Calculated properties

L12 PtFe3 [Pm-3m, cubic] was studied in MACE-MPA-0 (machine-learned potential), where its volume equals 13.1 Å^3/atom. Measurements on PtFe3 (Pm-3m) find a volume of 14.49 Å³/atom (diffraction). Within GGA-PBEsol, TaPbGe2 [Pmm2, orthorhombic] is found to have a volume of 25.1 Å^3/atom. Within GGA-PBE, NbTaY6O14 [C2/m, monoclinic] (biaxially strained by +1.5% in the (010) plane) is found to have a volume of 13.6 Å^3/atom. SnGe13 [Cm, monoclinic] was studied in GFN1-xTB (tight binding), where its volume equals 24.8 Å^3/atom.